## Ti3Ni [P4/mmm]
EAM (force field) results
volume: 16.0 Å³ per atom

## PdCuZnAl [F-43m]
GGA-PBEsol results
remark: without LO-TO splitting
highest Γ-point phonon frequency: 269 cm^-1

## CaAuCuGe2 [I-4m2]
GGA-PBEsol results
C33: 153.8 GPa
C44: 13.72 GPa
ν_H: 0.380
longitudinal wave velocity of the polycrystalline aggregate: 3.811 km/s
transverse elastic wave velocity in the polycrystal: 1.678 km/s
θ_D from elastic constants: 213.1 K

## Au2HgSiS3Te [Cm], +2.25% (001) biaxial strain, out-of-plane dimension fixed
HSE results
calculated energy band gap: 1.03 eV

## Mg4BiSbAs2O12 [Amm2]
GGA-PBEsol results
reciprocal of the direction-averaged inverse hole effective mass: 3.003 mₑ
maximum zone-centre phonon frequency ω_max of the modelled cell: 928.5 cm^-1

## Pd3Cu2Ag [P-3m1]
HSE results
ΔH_f: -0.14 eV/atom

## PdCu4As [F-43m]
r²SCAN results
calculated energy band gap: 0.00 eV

## TeO2 [Pmc21]
rVV10 results
remark: without LO-TO splitting
highest Γ-point phonon frequency: 731 cm^-1
experimental value: TeO2 (P43212): highest zone-centre phonon = 786 cm⁻¹ (single crystal, 85 K, Raman scattering)

## LiIr [P-6m2]
r²SCAN results
remark: doubtful
phonon contribution to the c-axis resistivity at 300 K: 1862 μΩ cm
conduction-electron mean free path at 300 K: 8.487 nm

## CdHgSe2 [I-42d]
MACE-MPA-0+D3(BJ) (machine-learned potential) results
volume: 29.3 Å³ per atom

## W3Te5S [Cm]
rVV10 results
lowest optical-branch frequency at the BZ center (negative for an imaginary mode): 27.37 cm^-1

## FrRbAg2Te2 [P-3m1]
HISS results
bulk elastic modulus: 25 GPa